Task: estimate the r²SCAN result for Ir4Ni (space group R-3m).
Answer: V/N 14 Å³ per atom

Task: estimate the optB88-vdW result for K2AgAuTe2 (space group #187).
Answer: V/N 32 Å³ per atom

Q: What does GGA-PBEsol give for ZnTa2O6 (space group Imm2)?
A: The V/N is 12 Å³ per atom.
Experiment gives ZnTa2O6 (Pbcn) a volume of 11.32 Å³/atom (diffraction).

Q: What does r²SCAN give for K2TaNbO6 (space group Imm2)?
A: The V/N is 13 Å³ per atom.

Task: estimate the r²SCAN result for ZnLaPtAu (space group #160).
Answer: V/N 21 Å³ per atom

Task: estimate the HISS result for YNbO4 (yttrium orthoniobate) (space group #13).
Answer: V/N 12 Å³ per atom
As measured, YNbO4 (C2/c) has a volume of 12.36 Å³/atom (diffraction).

Task: estimate the r²SCAN result for SrAu2Sn2 (space group #139).
Answer: V/N 25 Å³ per atom

Q: What does r2SCAN+rVV10 give for Ca10CuAg (space group I4/mmm) (-1.2% biaxial strain in the (110) plane)?
A: The V/N is 35 Å³ per atom.

Q: What does HISS give for Pt4AgCu5 (space group Pmmm)?
A: The V/N is 14 Å³ per atom.

Task: estimate the LDA result for Hg2SnSiP4 (space group #82).
Answer: V/N 23 Å³ per atom

Task: estimate the optPBE-vdW result for InGaNSb (space group #31).
Answer: V/N 22 Å³ per atom

Q: What does HSE03 give for MgNiCuSn (space group #216)?
A: The V/N is 15 Å³ per atom.

Q: What does SevenNet-0 (machine-learned potential) give for Sr2CaRuO6 (space group I4/m)?
A: The V/N is 14 Å³ per atom.

Q: What does r²SCAN give for Li2SrBr4 (space group #12)?
A: The V/N is 31 Å³ per atom.

Task: estimate the GGA-PBEsol result for ReRh2 (space group #63) (-1% isotropic strain within the (010) plane).
Answer: V/N 14 Å³ per atom

Q: What does MS-B86bl give for SnHf3CGe3 (space group P3m1)?
A: The V/N is 25 Å³ per atom.

Q: What does HSE give for Ba2Ca8ZnCd (space group #139)?
A: The V/N is 41 Å³ per atom.

Q: What does r²SCAN give for ScInAl2N4 (space group #115) (+2.4% isotropic strain within the (001) plane)?
A: The V/N is 13 Å³ per atom.

Task: estimate the MACE-MPA-0 (machine-learned potential) result for Co6Zn3Si2Ge (space group #65).
Answer: V/N 11 Å³ per atom

Task: estimate the r²SCAN result for 8H-carborundum (P = 7.5 GPa).
Answer: V/N 10 Å³ per atom
As measured, SiC (8-layer polytype, P63mc) at ambient pressure has a volume of 10.34 Å³/atom (diffraction).

Q: What does LDA give for Hf2Pt2ZnHg (space group #12) (+1.6% isotropic strain within the (001) plane)?
A: The V/N is 17 Å³ per atom.

Q: What does GGA-PBEsol give for TlLaHgBr6 (space group P312) (at 1 GPa)?
A: The V/N is 34 Å³ per atom.

Task: estimate the MACE-MPA-0 (machine-learned potential) result for Sr2Au4ZnGaIn2 (space group #21).
Answer: V/N 24 Å³ per atom

Q: What does HSE give for Na2SrBiF (space group P4/mmm)?
A: The V/N is 24 Å³ per atom.